First-principles data

[DFT-r2SCAN] MnP-type RhGe: shear modulus of elasticity = 66 GPa, E-modulus = 175 GPa
[HSE06 with spin-orbit coupling where it matters, averaged at 300 K, over all directions] MgBeS2 [I-42d]: direction-averaged hole mass from HSE06 = 1.11 mₑ
[r2SCAN+D4] TeSe2 [P-3m1], spin polarisation off: E_f = 0.01 eV/atom
[r2SCAN+rVV10] P4O3S6(20-1) [P21/m]: γ_surf = 0.15 J m-2
[r2SCAN+rVV10] MgMnTe2 [Pna21]: shear modulus of elasticity = 12 GPa, E-modulus = 33 GPa
[r2SCAN+rVV10] HgInGaSe4(100) [I-4]: γ_surf = 0.53 J m-2
[DFT-HSE06] HfTaN3 [Pnma]: calculated band gap = 0.53 eV
[r2SCAN+rVV10] La5TcSn2 [Ibam]: E_f = -0.57 eV/atom
[r2SCAN+U] In3MoO7(10-2) [P21]: E_ads(CO) on a metal or metalloid ion = -0.43 eV
[DFT-r2SCAN] Zr2TiN [Immm]: mean E_vac for a set of vacancies = 2.85 eV
[r2SCAN+rVV10] AlGeTe3 [R-3]: bulk modulus K = 29 GPa
[QSGW with the vertex] Zr2N2S [P63/mmc]: bandgap E_g (QSGW + vertex) = 1.78 eV, minimum vertical gap E_g,dir at the vertex-corrected QSGW level = 2.96 eV; vs measured: Zr2N2S (P63/mmc): optical gap 2.9 eV (film, nanostructure, 99 nm, ellipsometry)